Calculated properties

WC predicts that the (11-20) surface of CuPt-ordered InSb0.5As0.5 (6.7 Å slab) has a surface energy of 0.5 J m⁻².

r2SCAN+rVV10 predicts that a neutral interstitial lithium atom in ordered W0.5Mo0.5S2 in No. 187 (calculated in a cell of 24 atoms) has a theoretical maximum gap around the Fermi energy of 0.870 eV and a theoretical HOMO-LUMO gap of 0.000 eV. Experiment gives undoped W0.5Mo0.5S2 (alloy, P63/mmc) a band gap of 1.4 eV (photoluminescence at ambient conditions).

DFT (PBEsol) predicts that a (10-10) slab of gallium(III) arsenide (approximately 10 Å thick) has a lattice parameter along the a axis of 4.010 Å, a lattice parameter b of 6.609 Å, a mean nearest-neighbor separation of 2.423 Å and a height difference Δz between the highest and lowest atoms of 8.544 Å.

DFT (LDA) predicts that a two-dimensional crystal of niobium diselenide in No. 194 (4 ML) has an average DOS within approximately ±0.2 eV of the Fermi level of 0.680 states/eV per atom.

DFT (LDA) gives Mg3Cd4 in C2/m an average DOS within approximately ±0.4 eV of the Fermi level of 0.364 states/eV per atom.

DFT (PBE) predicts that the (110) surface of Mg2ZnPd in Fm-3m (6.9 Å film) has a mean nearest-neighbor separation of 2.748 Å, a vertical distance between the film's topmost and bottommost nuclei of 4.695 Å and a closest atom–atom distance of 2.653 Å.

PBE+D3(BJ) gives bismuth at the tungsten position in WNbS2Se2 in No. 187 (substitution level 1/4) a lattice parameter along the a axis of 3.392 Å, a c-axis length of 12.21 Å, a mean distance between the dopant and its 6 nearest neighbours of 2.676 Å and a relative change in volume per atom of 5.653 %.

PET-MAD-S 1.6 (machine-learned potential) predicts that phosphorus at the carbon position in ordered Sn0.75Si0.25C in No. 215 (substitution level 1/16) has a substitution energy of -0.6 eV.

MACE-MPA-0 (machine-learned potential) gives the (100) surface of ordered Ga0.5Al0.5N in No. 31 (6.3 Å slab) a surface energy of 1.8 J m⁻².

HSE06@PBE predicts that the (10-10) surface of wurtzite indium(III) phosphide (3.6 Å slab) has an electron affinity (EA) of 3.4 eV. When InP (F-43m) is measured, the electron affinity is 4.37 eV (approximate value).

DFT (PBEsol) gives neutral indium on the phosphorus site (site 3 of 3) in In7P5As2 in No. 1 (calculated in a cell of 28 atoms) a mean outward relaxation of the nearest neighbours around the defect of 0.169 Å and a max. displacement of host atoms of 0.274 Å.

DFT (PBEsol) gives the (11-20) surface of TaSi3C2Ge2 in P3m1 (8.4 Å film) an average DOS within approximately ±0.2 eV of the Fermi level of 0.305 states/eV per atom.